Simulation summary

We ran PW91 on AuIn₄ (I4/mmm) and found that its calculated E_gap is 0.00 eV.
We ran DFT (PBE) on La₂YLuO₆ (P3m1) (external pressure of 6 GPa) and found that its calculated E_gap is 3.49 eV.
We ran HSE06 hybrid DFT on SnZrO3 (R3m) (+1% biaxial strain in the (0001) plane) and found that its calculated E_gap is 3.66 eV.
When Cd₂NF (P3̄m1) is calculated with r2SCAN meta-GGA, the calculated E_gap is 0.00 eV. In experiments on Cd2NF (alloy, Fm-3m), the optical gap is 2.48 eV (298 K, UV-vis diffuse reflectance).